First-principles data

Calculations on KHF2 (R-3m, No. 166) with N12 yield a compression modulus of 22 GPa. As measured, KHF2 (I4/mcm) has a bulk modulus of 25.1 GPa (powder). With PET-OMat-S (machine-learned potential), we obtain for Sn3Si13 (R3m, No. 160) a compression modulus of 72 GPa. With DFT-r2SCAN, we obtain for ZrBa2O2Se2 (I4/mmm, No. 139) a compression modulus of 70 GPa. With MACE-MPA-0+D3(BJ) (machine-learned potential), we obtain for Ag2CdSnSe3Te (Cm) a compression modulus of 44 GPa. With DFT-HSE06, we obtain for CrFrTe2 (R-3m, No. 166) (in the FrCrSe2 lattice) a compression modulus of 82 GPa. With SevenNet-l3i5 (machine-learned potential), we obtain for La2YBiO4Te2 (Amm2) a compression modulus of 61 GPa. Calculations on Ir3CuN (Pm-3m) with DFT (LDA) yield a compression modulus of 310 GPa. With DFT-PBEsol, we obtain for AlNi12Sb3 (P4/mmm, No. 123) (in the Ni12AlAs3 lattice) a compression modulus of 296 GPa. Calculations on Sr2Cs2PAs (P4mm, No. 99) with DFT-PBEsol yield a compression modulus of 20 GPa. Calculations on GaNiU (P-62m, No. 189) with DFT-r2SCAN (remark: doubtful) yield a compression modulus of 111 GPa. Calculations on simple cubic As with DFT (LDA) yield a compression modulus of 86 GPa. Experiment gives As (R-3m) a bulk modulus of 63.1 GPa (298 K). With PET-OMat-S (machine-learned potential), we obtain for CoRuW (P6_3/mmc, No. 194) a compression modulus of 285 GPa.